Computed values

PET-MAD-S 1.6 (machine-learned potential) gives hexagonal hafnium nitride (P6₃/mmc, hexagonal) a volume of 11 Å³/atom. Experimentally, HfN (Fm-3m) has a volume of 11.53 Å³/atom (diffraction).
r2SCAN predicts that cubic perovskite potassium zinc fluoride (-1.6% uniaxial strain along [001]) has an energy relative to the unstrained cell of 1.275 meV/atom and a uniaxial stress, positive in tension of -1.974 GPa.
PBE predicts that cubic SrGeCrNbO₆ (F4̄3m, cubic) (on the lattice of SrSnCrNbO6) has a magnetic moment of 0.3 μB/atom.
r2SCAN gives orthorhombic AuCuSn₂ (Pnnm, orthorhombic) (+1% uniaxial strain along [010]) a density of states within about 0.2 eV of the Fermi level of 0.314 states/eV per atom.
PBE+D3(BJ) gives hexagonal CdHgPF (P6̄m2, hexagonal) a formation energy of -0.6 eV/atom.
PBE gives WTe2 (Pmn21) (+2% uniaxial strain along [010]) a density of states within about 0.4 eV of the Fermi level of 0.312 states/eV per atom.
PBE predicts that R-niobium pentoxide (-2% biaxial strain in the (001) plane) (remark: doubtful) has an energy relative to the unstrained cell of 12.98 meV/atom.
revPBE predicts that orthorhombic TlBiI₄ (Cmmm, orthorhombic) has an electron effective mass of 0.30 m_e.
PBEsol gives InGaAlN3 (P3m1) (+3.6% uniaxial strain along [11-20]) a volume of 13 Å³/atom.
PW91 predicts that monoclinic Ag₂Ni₃Sn₂ (C2/m, monoclinic) (-1.2% biaxial strain in the (001) plane) has a density of states within about 0.2 eV of the Fermi level of 0.597 states/eV per atom.
r2SCAN predicts that IrPS (Pmn21) has an electron effective mass of 0.45 m_e.
PBEsol gives cubic silver arsenide (Pm3̄m, cubic) a density of states within about 0.2 eV of the Fermi level of 0.301 states/eV per atom, a shear modulus (Hill average) of 29.36 GPa, a Young's modulus (Hill average) of 81.09 GPa, an elastic constant C11 of 141.2 GPa, an elastic constant C12 of 99.63 GPa and an elastic constant C44 of 36.99 GPa.
SevenNet-l3i5 (machine-learned potential) gives rhombohedral InGaCuO₄ (R3m, rhombohedral) (-1% uniaxial strain along [0001]) an energy relative to the unstrained cell of 0.248 meV/atom and a uniaxial stress, positive in tension of -0.688 GPa.
PBE gives Cs2SnClI5 (I4mm) a lattice constant a of 8.450 Å, a lattice constant c of 11.83 Å, a density of 4.147 g/cm³, a mean distance to the nearest neighbour of 3.099 Å, a shortest distance from Cs to its first shell of neighbours of 4.184 Å and a longest distance from Cs to its first shell of neighbours of 4.247 Å.
revPBE predicts that B2 AlRu (Pm-3m) has a bulk modulus of 197 GPa. When it is measured, the bulk modulus is 208 GPa (polycrystal, experimental column of Table 8).
PET-OMAD-S (machine-learned potential) gives rhombohedral CoAuSi₄ (R3̄m, rhombohedral) (+1.6% biaxial strain in the (10-10) plane) an energy relative to the unstrained cell of 4.347 meV/atom and a mean in-plane stress, positive in tension of 2.977 GPa.